compound, space group, system, theory, remark, calculated VBM–CBM gap [eV], lab value
Zn0.125Cd0.875GeAs2, "I-42d, #122", random alloy, DFT-HSE06, -, 0.57, -
As0.467Sb1.533Te3, R-3m, random alloy, DFT-HSE06, -, 0.48, -
AgGa0.5In0.5Se2, "I-42d, #122", random alloy, DFT-HSE06, -, 1.15, "undoped AgIn0.5Ga0.5Se2 (alloy, I-42d): band gap = 1.4 eV (optical transmission edge)"
CuGa0.1Sc0.9O2, "R-3m, #166", random alloy, DFT-HSE06, -, 3.60, -
YAl0.75V0.25O3, "Pnma, #62", random alloy, DFT-HSE06, -, 2.94, -
ZnO0.071Se0.929, "P63mc, #186", random alloy, DFT-HSE06, -, 1.98, -
NiAs-type FeSb, P63/mmc, -, DFT-r2SCAN, -, 0.00, -
CuAlS0.208Te1.792, "I-42d, #122", random alloy, DFT-HSE06, -, 2.09, -
YCr0.75Ti0.25O3, "Pnma, #62", random alloy, DFT-HSE06, -, 2.17, -
CdSiP0.75As1.25, "I-42d, #122", random alloy, DFT-HSE06, -, 1.80, -
Zr0.515Sn0.485Se2, "P-3m1, #164", random alloy, DFT-HSE06, -, 0.77, -
cubic strontium tantalum oxide (Sr3Ta4O12), "Im-3, #204", -, DFT-r2SCAN, -, 0.00, -
MoIr3, P63/mmc, -, DFT-r2SCAN, -, 0.00, -
CaCo2Cl6, C2/m, -, r2SCAN+U+rVV10, -, 3.42, -
Ba0.255Pb0.745S, "Fm-3m, #225", random alloy, DFT-HSE06, -, 1.91, -
In0.75La1.25O3, Ia-3, random alloy, DFT-HSE06, "The cell didn't keep the structure that is given, since its atoms moved up to 0.9 Å from their sites, so its values are those of a distorted form", 3.86, -
CdGeP1.792As0.208, "I-42d, #122", random alloy, DFT-HSE06, -, 1.60, -
tetragonal spinel copper chromite, -, -, r2SCAN+U, -, 0.13, -
Gd2Sn0.5Ru1.5O7, Fd-3m, random alloy, DFT-HSE06, -, 1.88, -
InAl2As3, Cc, -, r2SCAN+rVV10, -, 1.74, -
Cu1.75Ag0.25CdGeS4, "Pmn21, #31", random alloy, DFT-HSE06, -, 1.65, -
Po0.143Pt0.857S2, "P-3m1, #164", random alloy, DFT-HSE06, -, 1.26, -
Sn0.25Cd0.75Se, "P63mc, #186", random alloy, DFT-HSE06, "The cell didn't keep the structure that is given, since its atoms moved up to 1.1 Å from their sites, so its values are those of a distorted form", 1.44, -
monoclinic Cd2Na3AsO6, "C2/m, #12", -, DFT-r2SCAN, -, 1.95, -